{"compound": "cubic zinc telluride", "system": "at p = 2 GPa", "experimental value": "ZnTe (F-43m) at ambient pressure: volume = 28.22 Å³/atom (diffraction)", "method": "PET-OMat-S+D3(BJ) (machine-learned potential)", "atomic volume [Å³/atom]": 27.1}